With r2SCAN meta-GGA, we obtain for a sheet of Bi3SbTe6 (Cm) (2 layers) (remark: doubtful) an electron affinity χ of 4.35 eV.
Measurements on FeCoNi (alloy, Fm-3m) find a shear modulus of 65 GPa (isotropic average from single-crystal sound velocities) and a Young's modulus of 174 GPa (isotropic average from single-crystal sound velocities). Calculations on FeCoNi (I4mm) with MEAM (force field) yield a Hill-averaged shear modulus GH of 70.22 GPa, a Young's modulus (Voigt–Reuss–Hill average) of 187.9 GPa, a second-order elastic constant C11 of 345.7 GPa, a second-order elastic constant C12 of 85.08 GPa, a second-order elastic constant C13 of 148.3 GPa and a second-order elastic constant C33 of 284.9 GPa.
Calculations on Ge3 O8 Si1 (P3, #143) with DFT (PBE) yield a volume of 17.6 Å³/atom.
Calculations on gold sesquioxide (Fdd2, #43) with DFT-LDA yield a calculated widest band gap in the vicinity of the Fermi level of 0.763 eV and a calculated energy separation between the highest filled and lowest empty states of 0.763 eV.
Calculations on a neutral Pt vacancy (next to 4 Ge, 4 Ni and 2 Si) in Ge3 Ni2 Pt2 Si1 (Pm, #6) (32-atom cell) with DFT (PBEsol) yield an electronic density of states near the Fermi level (within about 0.4 eV) of 0.326 states/eV per atom.
With PET-OMat-S (machine-learned potential), we obtain for Cl2 Cs1 Rb1 (P4/mmm, #123) an E_f of -2.10 eV atom⁻¹.
With MACE-MPA-0 (machine-learned potential), we obtain for a neutral P vacancy (site 1 of 2) in C1 P4 Ti5 (C2/m, #12) (30-atom cell, from the pure elements) an E_form of 1.81 eV.
Calculations on the (10-10) surface of hexagonal-diamond Ge (P63/mmc) (6.9 Å film, hydrogen-capped) with WC yield an ionization potential of 4.41 eV.